DFT results

r2SCAN predicts that a neutral missing magnesium atom (V_Mg) in MgPb₃S₃Se [P1] (pure-element reservoirs, 32-atom supercell) has a formation enthalpy of 4.13 eV.
r2SCAN gives AuAsTe₄ (010) [C2/m] (4.2-Å-thick slab) a surface energy γ of 0.22 J/m².
PET-OMAD-S (machine-learned potential) predicts that Ba₂Ag₃In₆ [P6̄2m] has a shear modulus (VRH average) of 16.59 GPa, a polycrystalline Young's modulus (Hill) of 44.32 GPa, a c11 of 71.26 GPa, a c12 of 36.86 GPa, a c13 of 32.79 GPa and a c33 of 59.75 GPa.
PBEsol gives CsIn₃ [I4̄m2] a cell length a of 7.059 Å, a cell length c of 16.75 Å, a density of 5.698 g/cm^3, an average distance from each atom to its closest neighbor of 3.156 Å and a mean bond length at the Cs site for 16-fold coordination of 4.152 Å. In experiments on it, a = 7.047, c = 16.803 Å (diffraction).
LDA predicts that As substituting for Se in Ga2SeTe2 [Cc] (1 in 6) has a net μ_spin per cell of 1 μ_B and a highest spin magnetic moment among all atomic sites of 0.739 μ_B.
r2SCAN+rVV10 gives neutral antisite hafnium on the palladium sublattice (Hf_Pd) in HfFe₄Pd [F4̄3m] (pure-element reservoirs, 24-atom supercell) a formation enthalpy of -0.50 eV.
r2SCAN+D3(BJ) predicts that In₄S₃Se₃ [Pm] has a mean interlayer distance of 13.56 Å.
optB88-vdW gives BaBi₂O₆ [P3̄1m] a calculated largest spacing between adjacent energy levels near the Fermi level of 1.478 eV and a calculated energy gap between occupied and unoccupied states of 1.478 eV. When BaBi2O6 (P-31m) is measured, the optical gap is 1.93 eV (diffuse reflectance).
MGGAC gives B1 plutonium antimonide a calculated band-gap energy of 0.00 eV.
r2SCAN gives titanium monosilicide (010) [Cmcm] (14.0-Å-thick slab) a D(E) averaged from about 0.2 eV below to about 0.2 eV above EF of 0.744 states/eV per atom.
mBEEF predicts that a 2D sheet of vanadium(IV) sulfide [Cmce] (number of layers: 1) has an ionisation energy of 6.55 eV.
PBEsol+U+D3(BJ) gives Li₅CuO₄ (100) [P1̄] (13.2-Å-thick slab) a conduction band minimum below the vacuum level of 3.32 eV.